{"compound": "Th2Cu3Ag", "space_group": "P6/mmm, hexagonal", "system": "(10-11) slab", "method": "r2SCAN meta-GGA", "WF [eV]": 3.38}
{"compound": "CsSc3O5", "space_group": "C2/m, monoclinic", "method": "r2SCAN+rVV10", "modulus of elasticity in shear [GPa]": 32, "modulus of elasticity [GPa]": 84}
{"compound": "NaAc3GeS3", "space_group": "Pm-3m", "method": "HSE06 hybrid DFT", "calculated band gap [eV]": 0.00}
{"compound": "Ho2MgGeO6", "space_group": "Pca21, orthorhombic", "system": "(100) slab", "method": "HSE06, as a correction to r2SCAN", "remark": "about 0.4 eV less on a face of like energy; 4f levels left out", "depth of the HSE06 conduction band minimum below the vacuum level [eV]": 2.33, "ionisation energy calculated with HSE06 [eV]": 7.11}
{"compound": "W2P", "space_group": "P4/nmm, tetragonal", "system": "(001) slab, slab: large", "method": "RPBE", "DFT-RPBE adsorption energy E_ads of H [eV]": 0.12, "DFT-RPBE adsorption energy E_ads of Cl [eV]": 0.02, "DFT-RPBE ΔΔE_ads(H − Cl) [eV]": 0.09}
{"compound": "TaMo2Te5I", "space_group": "Pmmn, orthorhombic", "system": "(010) slab", "method": "r2SCAN+rVV10", "VBM depth below vacuum [eV]": 4.75}
{"compound": "Tl3AsSe3 (thallium arsenic selenide)", "space_group": "R3m, rhombohedral", "method": "r2SCAN+rVV10", "atomic volume [Å3/atom]": 29.7, "experiment": "volume = 28.50 Å³/atom (diffraction)"}
{"compound": "Mn4CoCSb4", "space_group": "I4/m", "method": "r2SCAN meta-GGA", "atomic volume [Å3/atom]": 19.2}
{"compound": "RbCaReO5", "space_group": "Cmcm", "method": "r2SCAN meta-GGA", "calculated band gap [eV]": 2.27}
{"compound": "Ta2Ni4Ir3Al6", "space_group": "R3m, rhombohedral", "method": "r2SCAN meta-GGA", "modulus of elasticity in shear [GPa]": 77, "modulus of elasticity [GPa]": 204}
{"compound": "ScAsO3", "space_group": "Pnma, orthorhombic", "method": "HSE06 hybrid DFT", "calculated direct band gap [eV]": 3.76}
{"compound": "ordered CaTe0.8S0.2", "space_group": "R-3m, rhombohedral", "method": "HSE06 hybrid DFT", "calculated direct band gap [eV]": 3.31, "calculated band gap including spin-orbit coupling [eV]": 1.90}